First-principles data

crystal	symmetry	system	method	remark	result	observed
trigonal La6SbAs2Br6	P-31m, trigonal	-	r2SCAN+D3(BJ)	-	E_f -2.12 eV/atom	-
tetragonal CoNi3CuAl5	P4mm, tetragonal	Zn dopant on a Ni site (site 1 of 3), 1/12 substitution	GGA-PBEsol	-	substitution energy 1.42 eV	-
Ca3RhIn3Ge2	-	(10-10) slab, approximately 13 Å thick, indexed in the ordered unit cell, with Y on the outermost Ca sites	HSE	-	work function 3.49 eV	-
tetragonal Y2Pd6B	P4/mmm, tetragonal	neutral Y-site vacancy, 36 atoms per supercell	r²SCAN	-	density of states N(E) averaged over approximately EF ± 0.4 eV 0.280 states/eV per atom	-
orthorhombic ZrZnInAl	Pmmm, orthorhombic	Au dopant on a Zn site, 1/8 substitution	GGA-PBEsol	-	substitution energy -0.53 eV	-
orthorhombic WRu2Pt	Cmcm, orthorhombic	-	r²SCAN	-	crystallographic density Dx 16.82 g/cc; avg. NN distance rNN 2.667 Å; a 5.541 Å; unit-cell parameter b 9.447 Å; unit cell dimension c 4.383 Å; average bond length from Pt to its 12 closest atoms 2.737 Å	-
tetragonal AgCu8	I4/mmm, tetragonal	Mg dopant on an Ag site, 1/5 substitution	GGA-PBEsol	-	density of states N(E) averaged over approximately EF ± 0.4 eV 0.293 states/eV per atom	-
(100) orthorhombic MnFe3Co2 surface	Cmmm, orthorhombic	7.9 Å thick layer	GGA-PBEsol	-	density of states N(E) averaged over approximately EF ± 0.2 eV 0.960 states/eV per atom; degree of spin polarisation around EF 3.04 %; maximum spin magnetic moment on a single atom 3.092 μ_B	-
L12 titanium trialuminide	-	Cd dopant on a Ti site, 1/8 substitution	PET-OMAD-S (machine-learned potential)	-	substitution energy 2.21 eV	-
rhombohedral CaCu2Si	R-3m, rhombohedral	-	GGA-PBEsol	-	cell volume per atom 17.6 Å³ per atom	-
tetragonal lanthanum oxide bromide (LaOBr)	P4/nmm, tetragonal	-	SevenNet-0 (machine-learned potential)	doubtful: it relaxed to a cell whose proportions differ from the given one's by over 8%	cell volume per atom 23.4 Å³ per atom	volume = 21.07 Å³/atom (diffraction)
SrZnOTe	Cmc21	-	HSE	-	cell volume per atom 23.9 Å³ per atom	-